DFT results

| compound | symmetry | case | functional | remark | highest phonon wavenumber at q = 0 (without LO–TO splitting) [cm-1] | observed |
|---|---|---|---|---|---|---|
| wurtzite InN | P63mc | -3.6% biaxial strain in the (11-20) plane, other dimensions held | DFT (PBEsol) | without LO-TO splitting | 612 | InN (F-43m): highest zone-centre phonon = 457 cm⁻¹ (film, Raman scattering) |
| ordered Hf₀.₅Zr₀.₅Se₂ | No. 164 | - | PBE+D3(BJ) | without LO-TO splitting | 259 | - |
| ordered Sn₀.₀₆₂₅Si₀.₄₃₇₅Ge₀.₅ | No. 8 | - | MACE-MPA-0 (machine-learned potential) | without LO-TO splitting | 318 | - |
| SnZnTe2 | P63mc | - | PET-OMat-S (machine-learned potential) | without LO-TO splitting | 176 | - |
| Li₂PdAu intermetallic | No. 225 | - | DFT (PBE) | without LO-TO splitting | 411 | - |
| AgPdSn intermetallic | No. 139 | - | DFT (PBEsol) | without LO-TO splitting | 189 | - |
| Al₂AsO₈Sb | No. 16 | - | SevenNet-0+D3(BJ) (machine-learned potential) | without LO-TO splitting | 830 | - |
| ordered Sn₀.₅Ge₀.₅Sb₂Te₄ | No. 1 | - | SevenNet-l3i5+D3(BJ) (machine-learned potential) | without LO-TO splitting | 148 | - |
| VW₃ intermetallic | No. 65 | - | AM05 | without LO-TO splitting | 278 | - |
| tin silicide (SnSi₅) | No. 156 | +3.6% [0001]/[112̄0] shear strain | GFN1-xTB (tight binding) | without LO-TO splitting | 467 | - |
| AlCu intermetallic | No. 123 | biaxially strained by +2.25% in the (001) plane, cell otherwise fixed | DFT (PBEsol) | without LO-TO splitting | 236 | - |
| GaAlAsSb | P3m1 | -0.8% uniaxial strain along [0001] | DFT (PBE) | without LO-TO splitting | 312 | - |
| NiAg₂In intermetallic | No. 156 | - | DFT (PBEsol) | without LO-TO splitting | 236 | - |
| PbCd3Se4 | R3m | - | SevenNet-0 (machine-learned potential) | without LO-TO splitting | 176 | - |
| cubic perovskite O₃PbSn | - | at p = 9 GPa | DFT (r2SCAN) | without LO-TO splitting | 761 | - |
| Na₆SSi | No. 187 | - | PET-OMat-S (machine-learned potential) | without LO-TO splitting | 235 | - |
| Mn₂Fe₂CoNi₃ intermetallic | No. 99 | - | MEAM (force field) | without LO-TO splitting | 266 | - |
| hcp Fe | - | -1.5% uniaxial strain parallel to [112̄0] | DFT (PBE) | doubtful; without LO-TO splitting | 323 | - |
| SrCN2 | R-3m | - | AM05 | without LO-TO splitting | 710 | - |
| purple plague (Al₂Au) | - | -1.6% uniaxial strain parallel to [001] | EAM (force field) | without LO-TO splitting | 199 | - |
| rock salt LaTe | - | - | DFT (r2SCAN) | without LO-TO splitting | 152 | - |
| beta-AlLi | - | (111) in-plane biaxial strain of -1% | DFT (r2SCAN) | without LO-TO splitting | 377 | - |
| cesium rubidium tantalum selenide (Cs₂RbTaSe₈) | No. 121 | - | DFT (r2SCAN) | without LO-TO splitting | 299 | - |
| GeSSe | No. 156 | - | PBE+D3(BJ) | without LO-TO splitting | 350 | - |